Formula	Symmetry	System	Functional	Result	measured
rhombohedral Al4NiCo3	R3	-	DFT-PBE	lattice parameter a 6.514 Å; unit-cell parameter c 7.955 Å; theoretical density 5.852 g/cm^3; average nearest-neighbor distance 2.394 Å; shortest Co–neighbor distance in the first coordination shell 2.385 Å; first-shell Co bond distance (max.) 2.895 Å	-
Lu2Ge2O5	P-3m1	at 2 GPa	DFT-PBE	lattice parameter a 3.386 Å; unit-cell parameter c 12.80 Å; theoretical density 7.514 g/cm^3; average nearest-neighbor distance 2.262 Å; shortest Ge–neighbor distance in the first coordination shell 2.386 Å; first-shell Ge bond distance (max.) 2.411 Å	-
rhombohedral AuNi3Si6	R-3m	-	DFT-PBE	lattice parameter a 3.775 Å; unit-cell parameter c 34.00 Å	a = 3.769, c = 33.87 Å (single crystal, single-crystal X-ray diffraction)
Cd4Se3S	P-43m	-	DFT-r2SCAN	lattice parameter a 6.074 Å; theoretical density 5.325 g/cm^3; average nearest-neighbor distance 2.599 Å	-
orthorhombic ZnSnN2 (zinc tin nitride)	Ima2	-	DFT-r2SCAN	lattice parameter a 5.811 Å; unit-cell parameter b 8.183 Å; unit-cell parameter c 5.695 Å; theoretical density 5.202 g/cm^3; average nearest-neighbor distance 1.971 Å; shortest interatomic distance involving Sn 2.008 Å	-
SnNbTe4	P-6m2	at 4 GPa	rev-vdW-DF2	lattice parameter a 3.592 Å; unit-cell parameter c 14.17 Å; theoretical density 7.574 g/cm^3; average nearest-neighbor distance 2.914 Å; avg. NN distance at the Sn site (6 neighbors) 3.046 Å	-
orthorhombic AuTe2I	Pmma	uniaxial [010] strain of -1.6%	DFT-r2SCAN	lattice parameter a 13.06 Å; unit-cell parameter b 4.026 Å; unit-cell parameter c 4.829 Å; theoretical density 7.572 g/cm^3; average nearest-neighbor distance 2.885 Å; shortest Au–neighbor distance in the first coordination shell 2.702 Å	AuTe2I (Pmma): a = 12.579, b = 4.056, c = 4.741 Å (diffraction, on the paper's own axes)
monoclinic AlScY2N4	P2/m	-	DFT-r2SCAN	lattice parameter a 5.656 Å; unit-cell parameter b 3.259 Å; unit-cell parameter c 5.690 Å; theoretical density 5.159 g/cm^3; average nearest-neighbor distance 2.261 Å; conventional-cell β 110.2 °	-
monoclinic ordered Hf0.5Zr0.5Si	P2_1/m	-	DFT-PBE	lattice parameter a 5.286 Å; unit-cell parameter b 3.800 Å; unit-cell parameter c 6.960 Å; theoretical density 7.741 g/cm^3; average nearest-neighbor distance 2.602 Å; conventional-cell β 90.14 °	-
tetragonal Co3Ru3WTa	P4mm	+1.5% biaxial strain parallel to (001)	DFT-r2SCAN	lattice parameter a 3.798 Å; unit-cell parameter c 7.305 Å; theoretical density 13.31 g/cm^3; average nearest-neighbor distance 2.596 Å; shortest W–neighbor distance in the first coordination shell 2.605 Å; first-shell W bond distance (max.) 2.686 Å	-
trigonal H2NiO2	P-3m1	+0.75% biaxial strain parallel to (0001)	rev-vdW-DF2	lattice parameter a 3.166 Å; unit-cell parameter c 4.417 Å; theoretical density 4.014 g/cm^3; average nearest-neighbor distance 1.200 Å; shortest Ni–neighbor distance in the first coordination shell 2.078 Å; first-shell Ni bond distance (max.) 2.078 Å	unstrained H2NiO2 (beta, layered brucite type, P-3m1): a = 3.12 Å; unstrained H2NiO2 (β, P-3m1): density = 3.97 g/cm³
GaIn2PAs2	I-4m2	-	DFT-PBE	lattice parameter a 4.216 Å; unit-cell parameter c 17.94 Å; theoretical density 5.002 g/cm^3; average nearest-neighbor distance 2.551 Å	-